Crystal  Space group  Theory  Remark  Highest phonon wavenumber at q = 0 (without LO–TO splitting) [cm-1]  experiment
tetragonal CuAlBr4  P-42c  r2SCAN+rVV10  without LO-TO splitting  408  -
monoclinic Na2FeF5  C2/c  r2SCAN+U  without LO-TO splitting  539  -
MnGa2TeO8  Cmmm  r2SCAN+U  without LO-TO splitting  797  -
YZn3N3  P63/mmc  r2SCAN meta-GGA  without LO-TO splitting  627  -
Y4C5  Pbam  r2SCAN meta-GGA  has imaginary modes; without LO-TO splitting  1475  -
Sr2SmCu2TaO8  P4/mmm  r2SCAN meta-GGA  without LO-TO splitting  727  -
trigonal Sr2CaSe3  P-3m1  r2SCAN+rVV10  without LO-TO splitting  235  -
orthorhombic Ba2Gd(CO3)2F3  Pbcn  r2SCAN meta-GGA  without LO-TO splitting  1585  -
Ag6SiF12  R-3  r2SCAN meta-GGA  without LO-TO splitting  679  -
orthorhombic CaTi2O5  Pbam  r2SCAN meta-GGA  without LO-TO splitting  848  -
monoclinic Mg5VO6  C2/m  r2SCAN+U  without LO-TO splitting  586  -
Mn2ZrGe4O12  P4/nbm  r2SCAN+U  without LO-TO splitting  848  -
brannerite-type MnV2O6  C2/m  r2SCAN+U  without LO-TO splitting  874  -
trigonal MnRhAsO6  P-31c  r2SCAN+U  has imaginary modes; without LO-TO splitting  662  -
triclinic CaAs2S4  P1  r2SCAN+rVV10  without LO-TO splitting  413  -
tetragonal NdOsSi3  I4mm  r2SCAN meta-GGA  without LO-TO splitting  409  -
triclinic Cd(CH4N2S)2(SCN)2  P-1  r2SCAN+rVV10  without LO-TO splitting  3553  -
ZrCuSiAs-type LaMnAsO  P4/nmm  r2SCAN meta-GGA  without LO-TO splitting  427  -
Cr3SnS8  R-3m  r2SCAN meta-GGA  has imaginary modes; without LO-TO splitting  329  -
triclinic BiHgN  P-1  r2SCAN+rVV10  has imaginary modes; without LO-TO splitting  2378  -
orthorhombic Cs3TaSe4  Pnma  r2SCAN+rVV10  without LO-TO splitting  293  -
arsenopyrite-type FeAsTe  -  r2SCAN meta-GGA  without LO-TO splitting  324  -
MoSeS  P-3m1  r2SCAN+rVV10  without LO-TO splitting  445  MoSeS (P3m1): highest zone-centre phonon = 442 cm⁻¹ (film, 1 layer, 10 K, Raman)
trigonal Cu3PO4  P-3m1  r2SCAN meta-GGA  without LO-TO splitting  1037  -